{"compound": "trigonal Pt₅Se₆Te₄", "space_group": "#156", "system": "external pressure of 1 GPa", "method": "BEEF-vdW", "V/N [A^3/atom]": 23.2}
{"compound": "monoclinic Cd₂GeO₄", "space_group": "#12", "experiment": "Cd2GeO4 (Pnma): volume 13.54 Å³/atom (diffraction)", "method": "AM05", "V/N [A^3/atom]": 11.9}
{"compound": "tetragonal ZnAu₂MgBa", "space_group": "#119", "method": "PBEsol", "V/N [A^3/atom]": 23.1}
{"compound": "CrCo2Al", "space_group": "Fm-3m", "system": "+2% biaxial strain in the (001) plane", "method": "PBEsol", "DOS within ~0.2 eV of E_F [states/eV per atom]": 1.001, "mean Fermi speed [10⁵ m/s]": 1.252, "spin polarization ratio near the Fermi energy [%]": 99.18, "maximum spin magnetic moment on a single atom [Bohr magnetons]": 1.504, "E_strained − E_unstrained [meV/atom]": 6.456, "avg. in-plane stress (+ = tension) [GPa]": 4.453}
{"compound": "tetragonal TbNaO₂", "space_group": "#141", "system": "biaxially strained by -0.5% in the (001) plane", "method": "LDA (VWN)", "maximum spin magnetic moment on a single atom [Bohr magnetons]": 5.887}
{"compound": "B1 SrO", "experiment": "smallest direct gap 5.79 eV (NaCl type, single crystal, 2 K, direct gap at X point)", "method": "HISS+SOC", "theoretical minimum vertical band gap [eV]": 5.587}
{"compound": "rhombohedral CdSrS₂O₈", "space_group": "#148", "system": "using the SrMgS₂O₈ cell parameters", "method": "r2SCAN", "theoretical electronic band gap [eV]": 5.59}
{"compound": "rhombohedral MoZrHfN₂", "space_group": "#160", "method": "PET-OMAD-S (machine-learned potential)", "softest optical mode frequency at q = 0 (negative if unstable) [1/cm]": 68.19}
{"compound": "orthorhombic Rh₂TiHfBa₂Sb₄", "space_group": "#21", "method": "HSE06", "E_form [eV/atom]": -0.85}
{"compound": "V2W3C2N3", "space_group": "P-6m2", "method": "WC", "DOS within ~0.2 eV of E_F [states/eV per atom]": 0.270}
{"compound": "cubic HgNaRb₂F₆", "space_group": "#225", "method": "PET-MAD-S 1.6 (machine-learned potential)", "softest optical mode frequency at q = 0 (negative if unstable) [1/cm]": 16.33}
{"compound": "rhombohedral GeBi₂SeTe₃", "space_group": "#160", "system": "biaxially strained by +1.2% in the (11-20) plane", "method": "GFN1-xTB (tight binding)", "remark": "without LO-TO splitting", "highest phonon wavenumber at q = 0 (without LO–TO splitting) [1/cm]": 230}
{"compound": "In3Sn", "space_group": "Pm-3m", "method": "HSE06", "mean Fermi speed [10⁵ m/s]": 13.21}
{"compound": "OF2", "space_group": "I41/amd", "system": "at 2 GPa", "method": "PBEsol+D3", "theoretical minimum vertical band gap [eV]": 2.172}
{"compound": "Y4PSbBi2", "space_group": "P2/m", "method": "HSE06", "E_form [eV/atom]": -1.34}
{"compound": "PtGe2", "space_group": "Pnnm", "method": "HSE06", "E_form [eV/atom]": -0.41}